Computed values

Li2CdGe [Fm-3m]; r2SCAN+rVV10; B_0 47 GPa
SnWO4 [Pnna]; r2SCAN meta-GGA (remark: without LO-TO splitting); highest phonon wavenumber at q = 0 (without LO–TO splitting) 974 1/cm [lab value: highest zone-centre phonon 778 cm⁻¹ (powder, micro-Raman spectroscopy)]
tetragonal BaC4O4 [No. 140]; r2SCAN+rVV10; magnetic moment 0.00 μB per atom
orthorhombic Cu3TaTe2Se2 [No. 35]; phonons at Γ and the response to a field (r2SCAN+rVV10); relative permittivity ε_r (static, AMSET input) 8.1; effective polar phonon energy 24 meV
orthorhombic ordered InAs0.25P0.75 [No. 38]; TASK; computed TASK lowest direct band gap minus fundamental band gap 0.00 eV
CaY2Te4 [C2/m]; r2SCAN meta-GGA; formation energy per atom -1.76 eV atom⁻¹
orthorhombic LaBiO2I2 [No. 51]; DD-r2SCANH with spin-orbit coupling; bandgap difference (lowest direct − fundamental, DD-r2SCANH) 0.08 eV
Li4Mn3Ti2O10 [P-1]; r2SCAN+U; formation energy per atom -2.53 eV atom⁻¹